Calculated properties

We ran DFT (LDA) on a sheet of Ga2TeSe and found that its hole mass (harmonic mean over directions) is 0.185 m_e.
When orthorhombic AlGa5As6 (C222) is calculated with GFN1-xTB (tight binding), the bulk modulus is 52 GPa.
When tetragonal Sn2Ag3Ni3 (P-4m2) is calculated with DFT-r2SCAN, the density of states within about 0.2 eV of the Fermi level is 0.490 states/eV per atom.
When hexagonal ZnCdK2As2 (P-6m2) is calculated with DFT-PBEsol, the density is 4.046 g/cm³, the mean distance to the nearest neighbour is 2.861 Å, the lattice constant a is 4.368 Å, the lattice constant c is 10.08 Å and the mean distance from the Cd site to its 3 nearest neighbours is 2.522 Å.
We ran DFT-PBE on Pt3Cd3SnSb (Pm) (-1% biaxial strain in the (100) plane) and found that its theoretical band gap is 0.00 eV.
We ran MACE-MPA-0 (machine-learned potential) on rutile-type CaBr2 (at 3 GPa) and found that its volume is 31.4 Å³/atom. In experiments on CaBr2 (Pnnm) at ambient pressure, the volume is 32.74 Å³/atom (diffraction).
We ran DFT-PBE on orthorhombic TaHf2GeO8 (Pmm2) and found that its density of states within about 0.4 eV of the Fermi level is 0.171 states/eV per atom.
We ran DFT-r2SCAN on orthorhombic GeSiO4 (Ima2) and found that its theoretical smallest direct gap is 4.659 eV.
We ran PET-OMat-S (machine-learned potential) on TaAs (Fm-3m) and found that its volume is 18.3 Å³/atom.
We ran MACE-MPA-0 (machine-learned potential) on trigonal ZnMgO2 (P3m1) (-0.8% (0001) biaxial strain) and found that its energy relative to the unstrained cell is 0.985 meV/atom and its mean in-plane stress, positive in tension is -1.678 GPa.
When SnGeSi2O8 (C2) is calculated with DFT-PBE, the hole mass (harmonic mean over directions) is 3.054 m_e.
When tetragonal WSnO5 (I4mm) (at 12 GPa) is calculated with HSE06@PBE, the theoretical smallest direct gap is 3.852 eV.
We ran PBE+D3(BJ) on trigonal Te (P3221) (-3% uniaxial strain along [1-100]) and found that its mean transverse strain is 0.888 %.
We ran PET-OMat-S (machine-learned potential) on cubic Co2Hf (Fd-3m) and found that its volume is 13.5 Å³/atom. In experiments on it, the volume is 13.68 Å³/atom (diffraction).
When Ta4RhAl11 (C222) is calculated with DFT-PBE (remark: doubtful: it includes the strain energy of another functional's geometry), the formation energy is -0.32 eV/atom.
When tetragonal SnPbLi2 (P4/mmm) (-3% uniaxial strain parallel to [110]) is calculated with MACE-MPA-0 (machine-learned potential), the energy relative to the unstrained cell is 1.711 meV/atom and the uniaxial stress, positive in tension is -0.849 GPa.
We ran DFT-PBE on orthorhombic TiHfO4 (Pmmn) and found that its density is 7.436 g/cm³, its mean distance to the nearest neighbour is 1.980 Å, its lattice constant a is 3.460 Å, its lattice constant b is 3.551 Å, its lattice constant c is 10.55 Å and its mean distance from the Ti site to its 4 nearest neighbours is 1.950 Å. Measurements on TiHfO4 (Pbcn) find a density of 7.21 g/cm³.
We ran SevenNet-0 (machine-learned potential) on Mn2FePt (P4/mmm) and found that its shear modulus (Hill average) is 52.43 GPa, its Young's modulus (Hill average) is 134.1 GPa, its elastic constant C11 is 105.7 GPa, its elastic constant C12 is 76.98 GPa, its elastic constant C13 is 109.1 GPa and its elastic constant C33 is 224.1 GPa.
We ran PBE+D3(BJ) on trigonal Al2PSb (P3m1) ([11-20] axis strained by -3%, remaining dimensions unchanged) and found that its theoretical band gap is 0.22 eV.
We ran PBE+D3(BJ) on trigonal VHf2S6 (P-3m1) and found that its formation energy is -1.39 eV/atom.
We ran GW (G0W0@PBE) on orthorhombic Al2PAs (Pmn21) and found that its theoretical band gap is 2.02 eV.
We ran HSEsol on orthorhombic Cr2OSI2 (Pmm2) and found that its largest spin moment on one atom is 3.148 μB.
We ran PET-OMat-S (machine-learned potential) on cubic CoAl2Ru (Fm-3m) (at 5 GPa) and found that its volume is 12.3 Å³/atom.
We ran DFT-PBEsol on tetragonal GeSc2Se4 (I-4m2) and found that its electron effective mass is 0.41 m_e.
We ran SevenNet-0 (machine-learned potential) on an ultrathin sheet of GeBiSbSe4 and found that its lowest optical phonon at the zone centre (negative if imaginary) is 22.73 cm⁻¹.
We ran DFT-HSE06 on orthorhombic AlB3P4 (Amm2) and found that its theoretical band gap is 1.07 eV.
When delafossite RhCuO2 (R-3m) (+1.2% (0001) biaxial strain) is calculated with DFT-PBE, the lowest optical phonon at the zone centre (negative if imaginary) is 131.7 cm⁻¹.
When tetragonal Cd2SeS (P-4m2) (+1% uniaxial strain parallel to [100]) is calculated with Stillinger-Weber (force field), the lowest optical phonon at the zone centre (negative if imaginary) is 117.2 cm⁻¹.
We ran WC on B2 LiCl (remark: doubtful: it includes the strain energy of another functional's geometry) and found that its energy relative to the rocksalt structure is 264.3 meV/atom.
We ran PET-MAD-S 1.6+D3(BJ) (machine-learned potential) on marcasite FeS2 (Pnnm) (+1.6% uniaxial strain along [001]) and found that its lowest optical phonon at the zone centre (negative if imaginary) is 199.8 cm⁻¹.
When BaPb (Cmcm) is calculated with PET-OMat-S (machine-learned potential), the volume is 43.0 Å³/atom.
We ran DFT-PBEsol on rhombohedral CuAuLi4Sb2 (R3m) (+1% (0001) biaxial strain) and found that its lattice constant a is 4.558 Å, its lattice constant c is 22.02 Å, its density is 6.688 g/cm³, its mean distance to the nearest neighbour is 2.724 Å, its shortest distance from Li to its first shell of neighbours is 2.697 Å and its longest distance from Li to its first shell of neighbours is 3.268 Å.